First-principles data

compound & space group & case & observed & theory & remark & result \\
\hline
NiMoO4 & Cmcm & spins parallel & NiMoO4 (C2/m): ordered moment 1.62 μB (for Ni, 1.5 K, neutron powder diffraction) & N12 & - & largest local magnetic moment (spin contribution) 1.494 μ_B \\
AgZn$_{5}$ & Cmmm & +2.4% biaxial strain in the (001) plane & - & DFT (r2SCAN) & - & lattice parameter a 3.962 Å; lattice parameter b 12.11 Å; cell length c 3.709 Å; density 8.110 g/cm3; average distance from each atom to its closest neighbor 2.691 Å; min. Zn–1NN distance 2.679 Å \\
HgPb$_{3}$Se$_{2}$Te$_{2}$ & Cmmm & +2.4% biaxial strain in the (010) plane, other dimensions held & - & DFT (r2SCAN) & - & theoretical band-gap energy 0.00 eV \\
Ruddlesden-Popper O$_{4}$Sr$_{2}$Ti & I4/mmm & - & - & HSE03 & - & theoretical smallest valence-to-conduction band gap at the same k-point 3.354 eV \\
Hf2Te3SeCl4 & Cm & on the lattice of Hf2Te3SCl4 & - & HSE06+D3 & - & theoretical band-gap energy 1.02 eV \\
AgAlCuS$_{4}$Tl & I$\bar{4}$ & - & - & PET-OMat-S (machine-learned potential) & - & V/N 22.2 Å3/atom \\
O$_{3}$SiZn & R32 & -1% biaxial strain in the (0001) plane & - & DFT-PBEsol & - & theoretical band-gap energy 3.30 eV \\
CoIr$_{3}$Ru$_{2}$ & Amm2 & - & - & SevenNet-0 (machine-learned potential) & without LO-TO splitting & maximum zone-center phonon frequency (no LO-TO splitting) 195 cm-1 \\